Calculated properties

Ni4PdCo2Ru [P-4m2] by DFT (PBEsol) → ρ_calc 10.29 g/cm³, mean nearest-neighbor separation 2.494 Å, a-axis lattice constant 3.570 Å, length of lattice vector c 7.094 Å, average of the 12 shortest interatomic distances from the Ru site 2.498 Å
Al2ScSiNO [R-3m] by DFT (r2SCAN) → ρ_calc 3.215 g/cm³, mean nearest-neighbor separation 2.070 Å, a-axis lattice constant 3.212 Å, length of lattice vector c 54.47 Å, average of the 3 shortest interatomic distances from the Si site 2.480 Å
VAgS2 [R3m] by DFT (PBEsol) → ρ_calc 5.949 g/cm³, mean nearest-neighbor separation 2.454 Å, a-axis lattice constant 3.115 Å, length of lattice vector c 22.21 Å, average of the 6 shortest interatomic distances from the Ag site 2.851 Å
Ni6Co3Mn5 [Cm] by DFT (PBEsol) (remark: doubtful) → ρ_calc 9.268 g/cm³, mean nearest-neighbor separation 2.393 Å, a-axis lattice constant 20.40 Å, b lattice parameter 2.440 Å, length of lattice vector c 5.799 Å, conventional-cell β 93.91 deg
ZnCd3MgS3Se2 [P1], P1 ordered phase, 45% dissimilar pairs by hybrid DFT (HSE06) → ρ_calc 4.522 g/cm³, mean nearest-neighbor separation 2.476 Å, a-axis lattice constant 7.183 Å, b lattice parameter 8.240 Å, length of lattice vector c 9.251 Å
Pb2AgLaMg [I-4m2] by DFT (r2SCAN) → ρ_calc 8.383 g/cm³, mean nearest-neighbor separation 3.024 Å, a-axis lattice constant 4.538 Å, length of lattice vector c 13.19 Å, average of the 5 shortest interatomic distances from the Pb site 2.915 Å
TiAu2In [P4/mmm] by DFT (r2SCAN) → ρ_calc 12.56 g/cm³, mean nearest-neighbor separation 2.862 Å, a-axis lattice constant 3.107 Å, length of lattice vector c 7.626 Å, average of the 12 shortest interatomic distances from the In site 3.041 Å
W3Nb2 [R-3m] by DFT (r2SCAN) → ρ_calc 14.75 g/cm³, mean nearest-neighbor separation 2.777 Å, a-axis lattice constant 4.540 Å, length of lattice vector c 13.95 Å, average of the 8 shortest interatomic distances from the Nb site 2.785 Å
KRbGeF6 [P312] by DFT (PBEsol) → ρ_calc 3.006 g/cm³, mean nearest-neighbor separation 2.021 Å, a-axis lattice constant 6.110 Å, length of lattice vector c 5.317 Å, average of the 6 shortest interatomic distances from the K site 2.583 Å
ordered TaW0.5Mo2.5 [I4/mmm] by DFT (r2SCAN) → ρ_calc 13.16 g/cm³, mean nearest-neighbor separation 2.748 Å, a-axis lattice constant 4.501 Å, length of lattice vector c 12.77 Å, average of the 8 shortest interatomic distances from the W site 2.739 Å
AuNCO [Cmcm] by r²SCAN+rVV10 → ρ_calc 6.591 g/cm³, mean nearest-neighbor separation 1.405 Å, a-axis lattice constant 3.203 Å, b lattice parameter 13.49 Å, length of lattice vector c 5.572 Å, average of the 2 shortest interatomic distances from the Au site 2.052 Å
ScAuSe2 [P3m1] by DFT (PBEsol) → ρ_calc 7.242 g/cm³, mean nearest-neighbor separation 2.573 Å, a-axis lattice constant 3.996 Å
Cu2CaSi2 [I4/mmm] by DFT (r2SCAN) → ρ_calc 4.609 g/cm³, mean nearest-neighbor separation 2.525 Å, a-axis lattice constant 4.045 Å, length of lattice vector c 9.836 Å, average of the 4 shortest interatomic distances from the Cu site 2.389 Å; vs lab value: a = 4.04, c = 10 Å
Cu4Zr6LuY [I4mm] by DFT (r2SCAN) → ρ_calc 7.306 g/cm³, mean nearest-neighbor separation 2.864 Å, a-axis lattice constant 4.599 Å, length of lattice vector c 22.89 Å, average of the 13 shortest interatomic distances from the Lu site 3.226 Å
Al6Cu2AgPt [P3m1] by DFT (r2SCAN) → ρ_calc 6.248 g/cm³, mean nearest-neighbor separation 2.480 Å, a-axis lattice constant 4.219 Å, length of lattice vector c 10.21 Å, average of the 11 shortest interatomic distances from the Pt site 2.693 Å
Pt5Yb [P6/mmm] by DFT (r2SCAN) → ρ_calc 17.74 g/cm³, mean nearest-neighbor separation 2.734 Å, a-axis lattice constant 5.317 Å, length of lattice vector c 4.391 Å, average of the 6 shortest interatomic distances from the Yb site 3.070 Å
La4Y2Ge3Se3 [P-1] by DFT (r2SCAN) → ρ_calc 5.769 g/cm³, mean nearest-neighbor separation 2.994 Å, a-axis lattice constant 7.468 Å, b lattice parameter 7.474 Å, length of lattice vector c 7.494 Å
Al4Co3Pt [P4/mmm] by DFT (r2SCAN) → ρ_calc 8.276 g/cm³, mean nearest-neighbor separation 2.479 Å, a-axis lattice constant 2.801 Å, length of lattice vector c 12.27 Å, average of the 14 shortest interatomic distances from the Pt site 2.797 Å
K2NiCoH6 [P-3m1] by DFT (r2SCAN) → ρ_calc 2.709 g/cm³, mean nearest-neighbor separation 1.858 Å, a-axis lattice constant 5.553 Å, length of lattice vector c 4.634 Å, average of the 6 shortest interatomic distances from the Ni site 1.755 Å
Sr6CSCl6 [P4/mmm] by DFT (r2SCAN) → ρ_calc 3.165 g/cm³, mean nearest-neighbor separation 2.848 Å, a-axis lattice constant 5.880 Å, length of lattice vector c 11.87 Å, average of the 6 shortest interatomic distances from the S site 3.070 Å
CuPd2Al [P4/mmm] by DFT (r2SCAN) → ρ_calc 9.274 g/cm³, mean nearest-neighbor separation 2.629 Å, a-axis lattice constant 3.968 Å, length of lattice vector c 3.450 Å, average of the 12 shortest interatomic distances from the Al site 2.688 Å
Cd2HgS2Te [P3m1] by DFT (r2SCAN) → ρ_calc 5.956 g/cm³, mean nearest-neighbor separation 2.598 Å, a-axis lattice constant 4.325 Å, length of lattice vector c 21.25 Å, average of the 4 shortest interatomic distances from the Cd site 2.637 Å
Pb4Ir3 [R-3m] by DFT (r2SCAN) → ρ_calc 14.74 g/cm³, mean nearest-neighbor separation 2.760 Å, a-axis lattice constant 4.314 Å, length of lattice vector c 29.47 Å, mean first-shell distance at the Pb site 2.934 Å
Pb4Hf3RuO12 [P4/mmm] by DFT (r2SCAN) → ρ_calc 10.14 g/cm³, mean nearest-neighbor separation 2.192 Å, a-axis lattice constant 4.077 Å, length of lattice vector c 16.33 Å, average of the 12 shortest interatomic distances from the Pb site 2.884 Å
Zn2AsN3 [Cmc21] by hybrid DFT (HSE06) → ρ_calc 5.921 g/cm³, mean nearest-neighbor separation 1.859 Å, a-axis lattice constant 9.636 Å, b lattice parameter 5.596 Å, length of lattice vector c 5.153 Å, average of the 4 shortest interatomic distances from the Zn site 2.047 Å
rhombohedral yttrium oxide fluoride [R-3m] by rVV10 → ρ_calc 5.105 g/cm³, mean nearest-neighbor separation 2.331 Å, a-axis lattice constant 3.828 Å, length of lattice vector c 19.05 Å, average of the 8 shortest interatomic distances from the Y site 2.366 Å; vs lab value: density = 5.23 g/cm³ (rhombohedral, powder, X-ray density, X-ray diffraction), a = 3.826, c = 18.97 Å (rhombohedral, hexagonal axes)
V4TaZr [I-4m2] by DFT (PBEsol) → ρ_calc 8.648 g/cm³, mean nearest-neighbor separation 2.667 Å
AlCuIrZr [P-43m] by DFT (r2SCAN) → ρ_calc 9.911 g/cm³, mean nearest-neighbor separation 2.611 Å, a-axis lattice constant 6.305 Å
CrCoCuSn [P4/nmm] by DFT (PBEsol) → ρ_calc 8.949 g/cm³, mean nearest-neighbor separation 2.574 Å, a-axis lattice constant 4.067 Å, length of lattice vector c 6.577 Å, average of the 8 shortest interatomic distances from the Sn site 2.616 Å
InPt6Fe [P4/mmm] by DFT (PBEsol) → ρ_calc 18.39 g/cm³, mean nearest-neighbor separation 2.724 Å, a-axis lattice constant 3.924 Å, length of lattice vector c 7.866 Å, average of the 12 shortest interatomic distances from the Fe site 2.730 Å
MgSe (magnesium selenide) [I-43m] by DFT (r2SCAN) → ρ_calc 2.610 g/cm³, mean nearest-neighbor separation 2.505 Å, a-axis lattice constant 8.071 Å, average of the 4 shortest interatomic distances from the Mg site 2.574 Å; vs lab value: MgSe (rock salt, Fm-3m): density = 4.21 g/cm³
Nb3MoCo3Al [P-6m2] by DFT (r2SCAN) → ρ_calc 8.316 g/cm³, mean nearest-neighbor separation 2.595 Å, a-axis lattice constant 5.708 Å, length of lattice vector c 4.094 Å, average of the 12 shortest interatomic distances from the Nb site 2.761 Å